{"formula": "Sr2Cu3O4Br2", "sg": "I4/mmm", "case": "+1% uniaxial strain along [001], other dimensions held", "xc": "GGA-PBEsol", "net spin moment [μB/atom]": 0.07}
{"formula": "rhombohedral bismuth chromite (BiCrO3)", "sg": "R32, no. 155", "case": "-3% [0001] uniaxial strain, lateral dimensions fixed", "xc": "PBE0", "maximum atom-resolved spin moment [Bohr magnetons]": 2.453, "experiment": "unstrained BiCrO3 (C2/c): ordered moment = 2.55 μB (for Cr, by neutron diffraction)"}